Calculated properties

[GGA-PBE] AuAg (space group R-3m, No. 166), Cd-on-Au substitution (Cd_{Au}), 12.5% Cd doping: N(E) within ~0.4 eV of EF = 0.301 states/eV per atom
[MACE-MPA-0+D3(BJ) (machine-learned potential)] GeSi2O6 (space group C2), neutral O vacancy (site 2 of 3), 36-atom cell, from the pure elements: E_form = 5.99 eV
[mBJ] ordered InP0.75As0.25 (space group R3m, No. 160): computed largest energy gap near the Fermi level = 1.128 eV, computed energy gap between occupied and unoccupied states = 1.128 eV
[AM05] TaW7N8 (space group Pm, No. 6), neutral W monovacancy (V_{W}) (site 1 of 7), 32-atom supercell: N(E) within ~0.4 eV of EF = 0.374 states/eV per atom
[revPBE+D3(BJ)] In3PAsSb (space group Imm2), (100) surface, 10.9 Å film: E_vac − E_VBM = 4.45 eV
[GGA-PBE] NbNiAl2 (space group I-4m2, No. 119): N(E) within ~0.2 eV of EF = 0.871 states/eV per atom, ⟨vF⟩ = 2.972 10⁵ m/s
[GGA-PBE] HfSSe (space group P3m1, No. 156), two-dimensional crystal, 1-layer: electron effective mass m* = 0.37 mₑ
[PET-OMAD-S (machine-learned potential)] trirutile-type MgTa2O6: volume = 11.4 Å³/atom [expt.: volume 11.38 Å³/atom (diffraction)]
[PBE+D3] GaAlN2 (space group Cm), neutral Ga vacancy (site 1 of 3), 24-atom cell, from the pure elements (remark: doubtful: it includes the strain energy of another functional's geometry): E_form = 7.24 eV
[DFT-LDA] MgCd2Te2S (space group Imm2, No. 44): computed electronic band gap = 0.80 eV
[GGA-PBE] LaScTa2O8 (space group P1, No. 1), N-on-O substitution (N_{O}) (site 3 of 8), 1 of 16 replaced: computed largest energy gap near the Fermi level = 2.447 eV, computed energy gap between occupied and unoccupied states = 0.869 eV
[r2SCAN meta-GGA] rock-salt ZrN (space group Fm-3m), (001) surface, 6.8 Å film: surface energy σ = 1.56 J/m2